DFT results

We ran PET-MAD-S 1.6 (machine-learned potential) on Sn3HfS5Se2Te (P1, No. 1) and found that its enthalpy of formation is -0.71 eV per atom.
We ran PET-OMAD-S+D3(BJ) (machine-learned potential) on a sheet of Sn2GeSe6 (C2/m) (3 layers) and found that its cleaving energy is 0.63 J m-2.
We ran DFT-r2SCAN on the WSiGe(0001) surface (P3_212, No. 153) (6.7 Å film) and found that its calculated electronic band gap is 0.00 eV.
When the (111) surface of Ca2OsH6 (Fm-3m) (16.5 Å film) is calculated with DFT-PBEsol, the z_max − z_min of the slab's atomic positions is 14.46 Å and the shortest interatomic distance is 1.715 Å.
We ran DFT-PBEsol on HfTiGe2 (Amm2) and found that its enthalpy of formation is -0.53 eV per atom.
When a neutral Zr vacancy in HfZrS3Te (P3m1) (24-atom cell) is calculated with PBE+D3(BJ), the average outward displacement of the defect's nearest neighbors is -0.117 Å and the displacement d_max of the most displaced host atom is 0.322 Å.
When Ba2RbPCl2 (P-6m2, No. 187) is calculated with DFT-PBEsol, the C33 is 48.18 GPa and the C44 is 10.70 GPa.
When a neutral Bi vacancy in Al2SbBi (P-4m2, No. 115) (32-atom cell, from the pure elements) is calculated with DFT (LDA) (remark: doubtful), the ΔE_f is 2.58 eV.
When a sheet of InTe (P63/mmc) (1 layer) is calculated with DFT-PBEsol, the calculated min. direct gap is 1.626 eV. Experimentally, InTe (P63/mmc) has a band gap of 1.8 eV (film, 2 layers, scanning tunnelling spectroscopy).
We ran DFT-PBEsol on Ta2Nb2C3 (R3m) and found that its DOS near E_F (about ±0.2 eV) is 0.368 states/eV per atom.
When Cu3AgO2 (R-3m, No. 166) is calculated with MACE-MPA-0 (machine-learned potential) (remark: without LO-TO splitting), the highest-frequency Γ mode without LO–TO splitting is 587 cm-1.
We ran DFT-PBEsol on Zr substituting for Nb in Ca2Nb2O7 (Fd-3m) (1 in 8) and found that its ΔE_sub is -0.11 eV.
We ran PBE0 on MgScAlO4 (R3m) (under +0.5% of biaxial strain in the (0001) plane (on the ordered crystal's own axes)) and found that its calculated widest band gap in the vicinity of the Fermi level is 6.585 eV and its calculated highest occupied to lowest unoccupied eigenvalue gap is 6.585 eV.
When LaAc3 (Pm-3m) is calculated with PET-OMat-S (machine-learned potential), the G_VRH is 8.32 GPa, the Hill-averaged Young's modulus is 22.30 GPa, the maximum zone-centre vibrational frequency of the computational cell is 73.35 cm-1, the enthalpy of mixing ΔH_mix with respect to pure Fm-3m actinium and Fm-3m lanthanum is 9.149 meV/atom, the Poisson's ratio (Voigt–Reuss–Hill average) is 0.340 and the longitudinal wave velocity of the polycrystalline aggregate is 2.080 km s⁻¹.
When a neutral Mo vacancy (site 3 of 3) in TaMo7N8 (P3m1) (32-atom cell) is calculated with DFT-PBE, the average outward displacement of the defect's nearest neighbors is 0.008 Å and the displacement d_max of the most displaced host atom is 0.149 Å.
When the vacancy-ordered double perovskite cesium hexachlorohafnate(111) surface (17.9 Å film) is calculated with optB88-vdW, the E_vac − E_CBM is 2.74 eV.
When SnMg3 (Cmmm, No. 65) is calculated with PET-OMat-S (machine-learned potential), the enthalpy of formation is -0.08 eV per atom.
We ran PET-OMat-S (machine-learned potential) on Ce2NAs (R-3m, No. 166) and found that its G_VRH is 48.58 GPa, its Hill-averaged Young's modulus is 124.8 GPa, its C11 is 148.6 GPa, its C12 is 63.83 GPa, its C13 is 72.45 GPa and its C33 is 156.7 GPa.
We ran DFT-PBE on the CoVZr2H6(010) surface (Amm2, No. 38) (3.6 Å film) and found that its z_max − z_min of the slab's atomic positions is 2.404 Å and its shortest interatomic distance is 1.612 Å.
We ran DFT-PBEsol on the Nb2Ta2CN3(010) surface (C2/m, No. 12) (4.5 Å film) and found that its DOS near E_F (about ±0.2 eV) is 0.666 states/eV per atom.
We ran DFT-PBEsol on the (100) surface of NiSi (Pmmn) (5.9 Å film) and found that its WF is 4.97 eV. In experiments on NiSi (Pnma), the work function is 4.7 eV.
We ran DFT-PBE on a neutral P-on-Ga antisite defect (next to 1 P and 3 Sb) in Ga3PAsSb (P3m1, No. 156) (24-atom cell, from the pure elements) and found that its ΔE_f is 1.53 eV.
We ran RPBE on the (110) surface of CsKS (F-43m) (8.2 Å film) and found that its ionisation energy is 2.57 eV.
When SnHf2SiO8 (Cmm2, No. 35) is calculated with DFT-r2SCAN, the lattice constant a is 6.546 Å, the b-axis lattice constant is 6.588 Å and the lattice parameter c is 6.171 Å.
We ran DFT-PBE on NbSbF (R3m) (remark: doubtful: it includes the strain energy of another functional's geometry) and found that its enthalpy of formation is -1.02 eV per atom.
We ran DFT-r2SCAN on the InAu(110) surface (P4/mmm, No. 123) (8.0 Å film) and found that its WF is 4.45 eV.
We ran DFT-PBE on Pb substituting for Al (site 1 of 3) in Al2GaN3 (Pmmm, No. 47) (1 in 16) and found that its lattice constant a is 2.968 Å, its b-axis lattice constant is 4.198 Å, its lattice parameter c is 8.910 Å, its mean distance between the dopant and its 6 nearest neighbours is 2.288 Å and its relative change in mean atomic volume is 4.164 %.
We ran DFT-PBEsol on a (010)-oriented surface of lautite (CuAsS) (5.6 Å film) and found that its avg. NN distance r_NN is 2.198 Å, its z_max − z_min of the slab's atomic positions is 4.061 Å and its shortest interatomic distance is 2.149 Å.
When the wolframite-type scandium orthotantalate(001) surface (10.3 Å film) is calculated with DFT-PBEsol (remark: doubtful: it includes the strain energy of another functional's geometry), the specific surface energy is 1.42 J m-2.
We ran MACE-MPA-0 (machine-learned potential) on Mo2WSi6 (Immm, No. 71) and found that its G_VRH is 184.1 GPa and its Hill-averaged Young's modulus is 449.4 GPa.
When the wurtzite aluminium nitride(10-10) surface (16.2 Å film) is calculated with PBE+D3(BJ), the E_vac − E_CBM is 2.86 eV. As measured, AlN (wurtzite, P63mc) has an electron affinity of 1.9 eV (298 K).
When ZrHfGe2O8 (I-4, No. 82) is calculated with revPBE, the energy of mixing ΔE_mix (reference states: HfGeO4 and ZrGeO4, both in space group I41/a) is -0.054 meV/atom.